## ScGaY2N4 (P-42m)
PET-OMat-S (machine-learned potential) results
remark: without LO-TO splitting
top zone-centre optical mode: 592 cm^-1

## tetragonal ordered Ge0.25Si0.75 (P-4m2, #115), +2% biaxial (100) strain at constant perpendicular cell length
PBE results
remark: without LO-TO splitting
top zone-centre optical mode: 462 cm^-1
experimental value: Ge0.25Si0.75 (diamond-type random alloy, Fd-3m): highest zone-centre phonon 502 cm⁻¹ (film, 300 K, Raman scattering)

## NiAs-type MnSb
PBE results
remark: without LO-TO splitting
top zone-centre optical mode: 227 cm^-1

## L10 FeNi, ε_biax = +1% in the (001) plane
PBEsol results
remark: without LO-TO splitting
top zone-centre optical mode: 300 cm^-1

## tetragonal ordered InP0.5As0.5 (P-4m2, #115), +2.25% biaxial (001) strain at constant perpendicular cell length
GFN1-xTB (tight binding) results
remark: without LO-TO splitting
top zone-centre optical mode: 302 cm^-1

## 2H-InCuO2 (P63/mmc, #194)
PBE+D3(BJ) results
remark: without LO-TO splitting
top zone-centre optical mode: 697 cm^-1
experimental value: InCuO2 (3-layer polytype, R-3m): highest zone-centre phonon 678 cm⁻¹ (powder, Raman)

## trigonal ordered PtS1.5Se0.5 (P3m1, #156)
rVV10 results
remark: without LO-TO splitting
top zone-centre optical mode: 314 cm^-1

## trigonal Mo2W2Se5Te3 (P3m1, #156)
PET-OMat-S+D3(BJ) (machine-learned potential) results
remark: without LO-TO splitting
top zone-centre optical mode: 324 cm^-1

## LiSbTe2 (R3m)
PET-OMat-S (machine-learned potential) results
remark: without LO-TO splitting
top zone-centre optical mode: 245 cm^-1

## hexagonal WS2 (P63/mmc, #194), ε_biax = +1.5% in the (0001) plane
PBE+D3(BJ) results
remark: without LO-TO splitting
top zone-centre optical mode: 431 cm^-1
experimental value: WS2 (P63/mmc): highest zone-centre phonon 438 cm⁻¹ (at 300 K, by infrared reflectance, on a pressed pellet)

## hexagonal CuIn3S3Te2 (P-62m, #189)
PBE results
remark: without LO-TO splitting
top zone-centre optical mode: 348 cm^-1

## tetragonal Zn2CdO3 (I-4m2, #119), ε_biax = -0.75% in the (001) plane
PBEsol results
remark: without LO-TO splitting
top zone-centre optical mode: 518 cm^-1